Calculated properties

MoTaC₂ (space group No. 166); DFT (r2SCAN); mass per unit volume: 11.63 g/cc; decomposition energy ΔEd (compound minus competing phases): 157 meV atom⁻¹; atomization energy per atom: 7.47 eV per atom; density of states at the Fermi level: 0.43 per eV per atom
InCa₂ (space group No. 166), spin-restricted; DFT (r2SCAN); average volume per atom: 33.3 Å^3/atom [measured: InCa2 (Pnma): volume 32.53 Å³/atom (diffraction)]
RbAgNO₃F (space group No. 187); G0W0@r2SCAN; smallest direct quasiparticle gap from G0W0 on top of r2SCAN: 5.46 eV; Eg,dir − Eg (G0W0 on r2SCAN): 0.64 eV
WAg₂Ba₂Te₅ (space group No. 147); DFT (r2SCAN); mass per unit volume: 6.63 g/cc; decomposition energy ΔEd (compound minus competing phases): 124 meV atom⁻¹; atomization energy per atom: 3.71 eV per atom; density of states at the Fermi level: 0.24 per eV per atom
SrAgAuGe (space group Pmm2); DFT (r2SCAN); mass per unit volume: 8.31 g/cc; atomization energy per atom: 3.53 eV per atom; density of states at the Fermi level: 0.357 per eV per atom
MgTe (space group No. 181); r2SCAN+rVV10; mass per unit volume: 4.25 g/cc; decomposition energy ΔEd (compound minus competing phases): 85 meV atom⁻¹; atomization energy per atom: 3.10 eV per atom [measured: MgTe (phase not stated): density 3.86 g/cm³ (hexagonal), cohesive energy 2.86 eV per atom (heats of formation)]
ordered MnGe₀.₅Si₀.₅ (space group No. 4), double counting: fixed, bands: pbesol, kelvin: 600; PBEsol+DMFT at 600 K with a fixed double counting; percentage of magnetic-ion-derived states at the poorer edge of the DMFT gap Eg, reported as 0 if Eg is zero or set by a wide band: 0.00 %
HfSn3O5 (space group I4mm); r2SCAN+rVV10; mass per unit volume: 7.22 g/cc; decomposition energy ΔEd (compound minus competing phases): 201 meV atom⁻¹; atomization energy per atom: 5.54 eV per atom
(111) SnGeS₃ surface (space group No. 12); r2SCAN+rVV10; surface formation energy: 0.14 J/m2
InCr2Mo5O12 (space group R3); r2SCAN+U; computed E_gap: 2.73 eV
GeIrO₃ (space group No. 164); DFT (r2SCAN); average volume per atom: 12.0 Å^3/atom
Fe₅Si₃ (space group No. 140); DFT (PBEsol); formation enthalpy: -0.43 eV per atom [measured: Fe5Si3 (P63/mcm): formation enthalpy -244.8 kJ/mol]